First-principles data

HSE06 gives BaCa₂MgSe₄ (barium calcium magnesium selenide) (space group Cmcm, no. 63) a cell parameter a of 4.279 Å, a b-axis lattice constant of 14.43 Å and a cell parameter along the c axis of 14.66 Å.
r2SCAN predicts that the (110) surface of Zr3Ag5 (space group P4/mmm) (11.8 Å film) has an average nearest-neighbour interatomic distance of 2.875 Å, a geometric slab thickness excluding atomic radii of 9.582 Å and a minimum atomic pair distance r_min of 2.823 Å.
PBEsol predicts that a (112̄0) slab of MgCd₂ZnS₄ (magnesium cadmium zinc sulfide) (space group R3m, no. 160) (6.0 Å thick film) has an E_vac − E_CBM of 3.8 eV.
HSE06 predicts that a neutral N-on-C antisite (site 1 of 2) in K3ReC4N4O2 (space group P-1) (28-atom cell) (remark: doubtful: the result may have an error that comes from the set-up or the analysis) has a maximum site-projected spin moment of 0.145 μ_B.
r2SCAN+rVV10 predicts that a neutral W vacancy (V_W) (site 3 of 3) in W₂Se₃Te (space group P6̄m2, no. 187) (36-atom supercell, referenced to the pure elements) has a defect formation enthalpy ΔHf of 5.0 eV.
HSE06 predicts that a Co substitutional on Cu (Co_Cu) in intermetallic MgHfCu₄ (space group F4̄3m, no. 216) (sublattice concentration 1/16) (remark: doubtful: it includes the strain energy of another functional's geometry) has a substitutional energy of 0.9 eV.
PBEsol gives high quartz (SiO₂) a cell volume per atom of 14 Å^3/atom. As measured, SiO2 (P6222) has a volume of 13.23 Å³/atom (diffraction).
PET-OMAD-S (machine-learned potential) gives a Si substitutional on In (Si_In) (site 3 of 3) in In₃Ga₅P₂As₆ (space group P1, no. 1) (sublattice concentration 1/6) a substitutional energy of 0.2 eV.
r2SCAN predicts that the (100) surface of Hf2Te (space group C2/m) (7.5 Å film) has a work function φ of 4.0 eV.
HSE12s+SOC gives the (001) surface of InGaAl2O6 (space group C2/c) (7.8 Å film) a calculated band gap of 3.2 eV.
optB88-vdW predicts that a neutral Ag vacancy (V_Ag) (site 3 of 4) in intermetallic Ag₅Al₇ (space group Pm, no. 6) (supercell of 24 atoms) has a DOS within ~0.4 eV of EF of 0.312 states/eV per atom.
HSEsol gives the (100) surface of Mn3Co4Ga (space group I4/mmm) (9.9 Å film) a DOS within ~0.2 eV of EF of 0.253 states/eV per atom, a spin polarisation in the vicinity of the Fermi level of 0.02 % and a maximum site-projected spin moment of 3.978 μ_B.
LDA predicts that neutral antisite Ag on the Sc sublattice (Ag_Sc) (4-fold site) in Sc₆AgTe₂ (scandium silver telluride) (space group P6̄2m, no. 189) (27-atom supercell, referenced to the pure elements) (remark: doubtful: it includes the strain energy of another functional's geometry) has a defect formation enthalpy ΔHf of 0.7 eV.
PBEsol predicts that a (001) film of Sc5Bi4Se (about 15 Å thick (on the ordered crystal's own axes), with As for the outermost Bi) has an average nearest-neighbour interatomic distance of 2.807 Å, a thickness between the outermost atoms of 11.34 Å and a dNN between a substituted site and the rest of the film of 2.784 Å.
HSE06 gives intermetallic Hf₂ZrNi (space group P4/mmm, no. 123) a DOS within ~0.4 eV of EF of 0.768 states/eV per atom.
vdW-DF-C09 predicts that the (100) surface of Sc4TiO4Se4 (space group C2/m) (6.6 Å film) (remark: doubtful: it includes the strain energy of another functional's geometry) has a surface energy σ of 1.1 J/m².